{"compound": "monoclinic FrSeO₂F", "space_group": "P2₁/m, No. 11", "method": "r2SCAN meta-GGA", "average volume per atom [Å3/atom]": 24.2}
{"compound": "monoclinic Rb₂LaBiTe₄ (rubidium lanthanum bismuth telluride)", "space_group": "P2/m, No. 10", "method": "r2SCAN+rVV10", "average volume per atom [Å3/atom]": 39.4}
{"compound": "CuGe12Si16P3", "space_group": "P1", "method": "r2SCAN meta-GGA", "average volume per atom [Å3/atom]": 20.7}
{"compound": "Rb2PbNpO6", "space_group": "Fm-3m", "method": "r2SCAN meta-GGA", "average volume per atom [Å3/atom]": 15.5}
{"compound": "Ca2Au4Zn5", "space_group": "Fmmm", "method": "r2SCAN meta-GGA", "average volume per atom [Å3/atom]": 19.3}
{"compound": "C12H8N4O14Pr2", "space_group": "C2/c", "method": "r2SCAN+rVV10", "average volume per atom [Å3/atom]": 11.7, "expt.": "volume = 12.00 Å³/atom (293 K, diffraction)"}
{"compound": "monoclinic RbKFeCl₄ (rubidium potassium iron chloride)", "space_group": "P2₁, No. 4", "method": "r2SCAN+U+rVV10", "average volume per atom [Å3/atom]": 29.5}
{"compound": "Tl2O", "space_group": "R-3m", "method": "r2SCAN+rVV10", "average volume per atom [Å3/atom]": 22.6, "expt.": "volume = 22.51 Å³/atom (diffraction)"}
{"compound": "orthorhombic Ag-Zn-Ga compound Ag₆Zn₅Ga", "space_group": "Cmmm, No. 65", "method": "r2SCAN meta-GGA", "average volume per atom [Å3/atom]": 15.7}
{"compound": "Na4Ce3HoS8", "space_group": "R-3m", "method": "r2SCAN meta-GGA", "average volume per atom [Å3/atom]": 24.3}
{"compound": "Ta2PTe2", "space_group": "R-3m", "method": "r2SCAN+rVV10", "average volume per atom [Å3/atom]": 23.1}
{"compound": "tetragonal Sr₂Rh₇P₆ (strontium rhodium phosphide)", "space_group": "P4̄2₁m, No. 113", "method": "r2SCAN meta-GGA", "average volume per atom [Å3/atom]": 16.9, "expt.": "volume = 16.77 Å³/atom (diffraction)"}
{"compound": "LiCe4OS6", "space_group": "P63mc", "method": "r2SCAN meta-GGA", "average volume per atom [Å3/atom]": 20.9}
{"compound": "K5TlMo4O16", "space_group": "P2/m", "method": "r2SCAN meta-GGA", "average volume per atom [Å3/atom]": 16.4}
{"compound": "cubic VPbO₃", "method": "r2SCAN+U", "average volume per atom [Å3/atom]": 11.7, "expt.": "VPbO3 (P4mm): volume = 13.53 Å³/atom (300 K, diffraction)"}
{"compound": "cubic Nb-Mn-Ir-Ga compound NbMnIrGa", "space_group": "F4̄3m, No. 216", "method": "r2SCAN meta-GGA", "average volume per atom [Å3/atom]": 15.0}
{"compound": "monoclinic Cs₂Sr₃I₈ (cesium strontium iodide)", "space_group": "C2/m, No. 12", "method": "r2SCAN+rVV10", "average volume per atom [Å3/atom]": 53.6}
{"compound": "monoclinic Y-Sc-Al compound Y₅Sc₄Al₄", "space_group": "C2/m, No. 12", "method": "r2SCAN meta-GGA", "average volume per atom [Å3/atom]": 25.4}
{"compound": "CoPO4", "space_group": "P21", "method": "r2SCAN+U", "average volume per atom [Å3/atom]": 15.3}
{"compound": "orthorhombic Sc-Ti-In compound Sc₅TiIn₆", "space_group": "Immm, No. 71", "method": "r2SCAN meta-GGA", "average volume per atom [Å3/atom]": 21.8}
{"compound": "monoclinic RhPt₅B₃ (rhodium platinum boride)", "space_group": "C2/m, No. 12", "method": "r2SCAN meta-GGA", "average volume per atom [Å3/atom]": 13.1}
{"compound": "YRh2P2", "space_group": "P4/nmm", "method": "r2SCAN meta-GGA", "average volume per atom [Å3/atom]": 15.9}
{"compound": "hexagonal Hf-Pt-In compound HfPtIn", "space_group": "P6̄2c, No. 190", "method": "r2SCAN meta-GGA", "average volume per atom [Å3/atom]": 19.1}
{"compound": "triclinic UTl₂Te₂O₈", "space_group": "P1̄, No. 2", "method": "r2SCAN meta-GGA", "average volume per atom [Å3/atom]": 18.8, "expt.": "volume = 18.12 Å³/atom (diffraction)"}